Calculated properties

BeZn3Se3Te in Pmm2 by PET-OMAD-S (machine-learned potential) (remark: without LO-TO splitting) → top zone-centre optical mode 484 cm-1
MgZn2O3 in P-4m2 by r2SCAN → computed Eg (direct) 1.719 eV [observed: MgZn2O3 (alloy, P63mc): band gap 3.99 eV (film, optical transmission)]
NaBi2TaO6 in R3, (10-10) in-plane biaxial strain of +1.5% by PBEsol → static dielectric constant 27.6
Li2SnGeS4 in Cm by PBEsol (remark: doubtful) → hole eff. mass (directional harmonic avg.) 0.789 m_0